Measurements on FeNi3 (Pm-3m) find an ordered moment of 2.97 μB (Cu3Au type (L1_2), for Fe, 298 K, neutron diffraction and magnetization) and an ordered moment of 0.62 μB (for Ni, reduced to 0 K).
Task: estimate the GGA-PBEsol result for L12 FeNi3.
Answer: Fe spin moment 2.84 μ_B and Ni spin moment 0.68 μ_B